| Formula | Space group | System | Theory | Remark | Result | experimental value |
|---|---|---|---|---|---|---|
| SnPtS2Se2 | Pm | - | rev-vdW-DF2 | - | calculated lowest direct bandgap 0.697 eV | - |
| Hf2SnS3Se3 | #8 | - | LAK | doubtful: it includes the strain energy of another functional's geometry | heat of formation -1.18 eV per atom | - |
| NaNbO3 (sodium niobium oxide) | - | film with its surfaces parallel to the (10-11) planes, ≈9 Å thick, O → S substitution at the outermost O sites | HSE06@PBE | - | VBM depth below vacuum 7.13 eV | - |
| CrSBr | #59 | - | rVV10 | - | maximum atom-resolved spin moment 2.695 μB | ordered moment = 3.09 μB (orthorhombic FeOCl-type, for Cr, 1.8 K, neutron powder diffraction) |